Calculated properties

## ordered Si0.5Sn0.5 [P63mc], +1% biaxial strain in the (0001) plane
r2SCAN results
calculated smallest direct gap: 0.287 eV

## AsSe [P21/c], +2% uniaxial strain along [010], other dimensions held
LDA results
calculated smallest direct gap: 1.372 eV

## Ag3F7Hf [Cm]
HSE06 results
calculated smallest direct gap: 3.350 eV

## Ga3N7PSc5 [P3m1]
revPBE0 results
calculated smallest direct gap: 1.370 eV

## Al7PAs2Sb4 [R3m], at 2 GPa
r2SCAN0 results
calculated smallest direct gap: 2.045 eV

## ordered MgSe0.75S0.25 [P-43m]
r2SCANh results
calculated smallest direct gap: 3.959 eV

## LiLa2AuO2Te2 [P-4m2], on the lattice of LiLa2AuO2Se2
evGW0@r2SCAN results
calculated smallest direct gap: 2.723 eV

## C18H14N2S4 [P21/c]
HSE06+D3(BJ) results
calculated smallest direct gap: 3.161 eV
hole mass (harmonic mean over directions): 4.372 m_e

## Ge2Mg3O6Zn [P4mm]
rev-vdW-DF2 results
calculated smallest direct gap: 2.065 eV

## BaBiBrCa [R-3m]
PBEsol results
calculated smallest direct gap: 1.922 eV

## Ba8Sn3GeP8 [P1]
HSE06 results
calculated smallest direct gap: 0.935 eV

## CdPb3S2Se2 [R3m], -0.75% biaxial strain in the (11-20) plane
GW (G0W0@r2SCAN) results
calculated smallest direct gap: 1.005 eV

## As7BGa6 [R3m], on the lattice of Al6BAs7
HSE06 results
calculated smallest direct gap: 0.639 eV

## Sn5S2SeTe2 [C2/m], on the lattice of Pb5S2SeTe2
HSE06 results
calculated smallest direct gap: 0.342 eV

## AsIn3PSb [Pm]
HSE06 results
calculated smallest direct gap: 0.164 eV

## C8H10N2 [P21/c], at 4 GPa
rVV10 results
calculated smallest direct gap: 5.463 eV

## Ba2Cd4Si3GeO14 [Pm], on the lattice of Ba2Zn4Si3GeO14
r2SCAN results
calculated smallest direct gap: 3.001 eV

## CSi5 [R32], +1% biaxial strain in the (0001) plane
HSE06 results
calculated smallest direct gap: 1.587 eV
energy relative to the unstrained cell: 3.108 meV/atom
mean in-plane stress, positive in tension: 3.066 GPa

## C6H10O6 [C2], at 4 GPa
TASK results
calculated smallest direct gap: 5.101 eV

## YCuP2Te6 [P-31c]
r2SCAN+D3(BJ) results
calculated smallest direct gap: 0.536 eV

## C6H12N2PdS4 [P-1], -3% biaxial strain in the (100) plane, other dimensions held
HSE06+D3 results
calculated smallest direct gap: 3.531 eV
energy relative to the unstrained cell: 2.863 meV/atom
mean in-plane stress, positive in tension: -1.162 GPa

## theta-aluminium oxide, +3.6% uniaxial strain along [100]
HSE06 results
calculated smallest direct gap: 6.691 eV
energy relative to the unstrained cell: 7.660 meV/atom
uniaxial stress, positive in tension: 7.526 GPa
expt.: unstrained Al2O3 (α (sapphire), R-3c): band gap = 8.8 eV

## BaGeNa2SSe3 [Cm], +2% biaxial strain in the (001) plane
r2SCAN results
calculated smallest direct gap: 2.104 eV

## C4H20B4Cl2P2O6 [P-1]
HSE06+D3 results
calculated smallest direct gap: 5.438 eV

## Ba3V2O8 [R-3m], -0.5% uniaxial strain along [1-100]
HSE06 results
calculated smallest direct gap: 5.515 eV
median energy of the optical transitions: 9.387 eV
expt.: unstrained Ba3V2O8 (rhombohedral, R-3m): optical gap = 4.0 eV (fundamental absorption boundary, optical absorption)

## ordered CaS0.8Se0.2 [C2/m], +0.75% shear strain between [001] and [010]
HSE06 results
calculated smallest direct gap: 3.747 eV
energy relative to the unstrained cell: 0.195 meV/atom
shear stress: 0.346 GPa

## C28H24N2O4S4 [P-1], at 2 GPa
revPBE0 results
calculated smallest direct gap: 2.476 eV

## diarsenic trisulfide [P21/m]
r2SCANh results
calculated smallest direct gap: 1.218 eV
median energy of the optical transitions: 2.982 eV
expt.: As2S3 (phase not stated): smallest direct gap = 2.9 eV (single crystal, 10 K, strong direct-transition edge, optical absorption)

## LaO6Pb2Ta [I4/m], at 6 GPa
AM05 results
calculated smallest direct gap: 1.842 eV

## GaNaTe2 [P-4m2], +1% biaxial strain in the (001) plane, other dimensions held
PBE0 results
calculated smallest direct gap: 1.796 eV
median energy of the optical transitions: 5.876 eV

## HfPtS2Se2 [Cm]
HSE06 results
calculated smallest direct gap: 1.474 eV

## Sc2VPO8 [I-4m2], at 1.5 GPa
HSE06 results
calculated smallest direct gap: 4.542 eV
hole mass (harmonic mean over directions): 5.345 m_e
expt.: ScV0.5P0.5O4 (alloy, I41/amd) at ambient pressure: band gap = 3.46 eV (295 K, diffuse reflectance)